| crystal | symmetry | case | method | remark | cell volume per atom [Å³ per atom] | expt. |
|---|---|---|---|---|---|---|
| orthorhombic PdAuBi8 | #21 | biaxial ε∥ = -1%, (100) plane | r²SCAN | - | 29.0 | - |
| tetragonal CsRbF2 | #123 | - | r²SCAN+D3(BJ) | - | 24.7 | - |
| trigonal TiO2 | #154 | - | LDA | - | 19.1 | TiO2 (P42/mnm): volume = 10.41 Å³/atom (diffraction) |
| chalcopyrite CuGaS2 | - | - | PET-MAD-S 1.6+D3(BJ) (machine-learned potential) | - | 18.3 | volume = 18.72 Å³/atom (diffraction) |
| trigonal GaAlN2 | #156 | biaxial ε∥ = +1%, (0001) plane | PET-MAD-S 1.6 (machine-learned potential) | - | 11.1 | - |
| LuGa2AlO6 | R3 | - | GGA-PBEsol | - | 10.2 | - |
| hexagonal ScAuGa | #186 | biaxial ε∥ = -0.8%, (0001) plane | PET-MAD-S 1.6 (machine-learned potential) | - | 18.4 | - |
| trigonal Ga2BAs3 | #156 | biaxial ε∥ = +1%, (0001) plane | GGA-PBEsol | - | 19.9 | - |
| MgCdTe2 | P-4m2 | - | GGA-PBE | - | 35.3 | - |
| monoclinic Ni3PtSi4 | #6 | uniaxial strain ε = +2.4% along [001] | r²SCAN | - | 12.8 | - |
| trigonal SnReS2Se2 | #156 | - | PBE+D3(BJ) | - | 20.8 | - |
| hexagonal RhCo | #187 | - | MACE-MPA-0 (machine-learned potential) | - | 12.9 | - |
| trigonal Mo2S3Se | #156 | uniaxial strain ε = +3% along [1-100] | PBE+D3(BJ) | - | 18.2 | - |
| In2Ag3Sn2 | C2/m | - | PW91 | - | 22.9 | - |
| orthorhombic TaNb5P6 | #44 | biaxial ε∥ = -1.2%, (010) plane | GGA-PBE | - | 15.7 | - |
| galena (PbS) | Fm-3m | - | r²SCAN | - | 26.4 | volume = 25.91 Å³/atom (150 K, diffraction) |
| Nb2Ru3Co3 | P-4m2 | -0.5% uniaxial strain along [100] | PET-OMat-S (machine-learned potential) | - | 13.5 | - |
| tetragonal Fe2Sb | #129 | - | rSCAN | not the ground state | 16.0 | - |
| tetragonal Ba2ZrTiO6 | #123 | biaxial ε∥ = +2%, (001) plane | GGA-PBE | - | 14.5 | - |
| rhombohedral ScIn3B3 | #160 | biaxial ε∥ = +1.5%, (0001) plane | PET-OMat-S (machine-learned potential) | - | 21.7 | - |
| orthorhombic Si2GeO6 | #21 | at 20 GPa | rigid-ion Morse (force field) | - | 9.9 | - |
| CsKMgTe2 | P-4m2 | - | PET-OMAD-S (machine-learned potential) | - | 40.7 | - |
| monoclinic GeSi5 | #6 | - | GGA-PBEsol | - | 20.4 | - |
| trigonal InGaNSb | #156 | biaxial ε∥ = -3%, (0001) plane | MACE-MPA-0 (machine-learned potential) | - | 21.6 | - |
| GeSi2N4 | Pm | +1% uniaxial strain along [010] | LDA | - | 11.0 | - |
| W7Mo | C2/m | -2.4% biaxial strain in the (001) plane | r²SCAN | - | 15.4 | - |
| VN | Fm-3m | at 9 GPa | PET-OMAD-S (machine-learned potential) | - | 8.2 | VN (Fm-3m) at ambient pressure: volume = 8.77 Å³/atom (diffraction) |
| rhombohedral Co3Cu3Al2 | #166 | - | GGA-PBEsol | - | 11.4 | - |
| rock-salt InP | #225 | - | LDA | - | 20.2 | InP (F-43m): volume = 25.27 Å³/atom (diffraction) |
| Ge3Si | P-4m2 | -3% biaxial strain in the (100) plane | Tersoff (force field) | - | 21.0 | - |
| monoclinic Pb3Nb2SnO9 | #6 | - | rSCAN | - | 15.5 | - |
| Pt | Fm-3m | - | optB88-vdW | - | 15.8 | volume = 15.08 Å³/atom (diffraction) |